BaHfFe2Si2 (space group P4mm) | SevenNet-0 (machine-learned potential) | bulk modulus B: 58 GPa
In3GaTe2Se2 (space group P3m1) | r2SCAN+rVV10 | volume: 31.2 Å^3/atom
wurtzite SiC, +1% biaxial strain in the (11-20) plane | r2SCAN meta-GGA | theoretical direct band gap: 4.413 eV; vs lab value: unstrained SiC (cubic, F-43m): smallest direct gap 6.0 eV (300 K)
Ge2Si (space group P3m1) | GFN1-xTB (tight binding) (remark: doubtful: the gap is so narrow that the bands may be inverted) | m_e*: 0.33 m_0
Cd2SnMgO4 (space group P4mm) | DFT (PBE) | theoretical direct band gap: 0.905 eV
CoTi (space group Pm-3m) | DFT (PBE) (remark: not the ground state) | volume: 13.2 Å^3/atom
wurtzite AlAs (space group P63mc) | PBE+D3 | volume: 23.2 Å^3/atom; vs lab value: AlAs (F-43m): volume 22.67 Å³/atom (diffraction)
SnGe3Se3Te (space group Pm) | rev-vdW-DF2 | shortest bond length from Te to its first coordination sphere: 2.795 angstrom | longest center-to-vertex distance in the Te coordination polyhedron: 3.378 angstrom
C11b Ni2Ta, +1.5% biaxial strain in the (100) plane | DFT (PBE) | min. optical phonon freq. at Γ (imag. as negative): 165.2 cm⁻¹
Ni5CoFe6 (space group P4/mmm), +3% biaxial strain in the (001) plane | DFT (PBEsol) | degree of spin polarisation around E_F: -45.03 % | maximum atom-resolved spin moment: 2.628 μB | average in-plane stress (tensile positive): 6.401 GPa
ordered Sn0.75Si0.25O2 (space group Pmmm), Pmmm order with 0% unlike pairs | MACE-MPA-0+D3(BJ) (machine-learned potential) | volume: 11.3 Å^3/atom
SnSi5C6 (space group Pm), -1.5% biaxial strain in the (001) plane | DFT (PBEsol) | unit-cell parameter a: 5.401 angstrom | b lattice parameter: 3.114 angstrom | c: 7.783 angstrom | density ρ: 4.201 g/cm³ | average distance from each atom to its closest neighbor: 1.887 angstrom | shortest bond length from C to its first coordination sphere: 1.821 angstrom
AgRbF3 (space group Pm-3m) | DFT-LDA | Poisson's ratio from the Hill-averaged bulk and shear moduli: 0.377 | aggregate compressional wave velocity V_P: 4.543 km s⁻¹ | speed of sound (shear waves, polycrystal): 2.019 km s⁻¹ | elastic-constant Debye temperature T_D: 272.5 K
Co2IrTi (space group P4/mmm), +1% biaxial strain in the (110) plane | DFT (PBEsol) | volume: 12.2 Å^3/atom
Ga5Li18Si3 (space group P3m1) | PET-OMat-S (machine-learned potential) (remark: without LO-TO splitting) | top zone-centre optical mode: 433 cm⁻¹
CuAl2 (space group P-3m1), +1.2% biaxial strain in the (0001) plane | DFT (PBE) (remark: doubtful) | ΔE vs. the undeformed cell: 2.279 meV per atom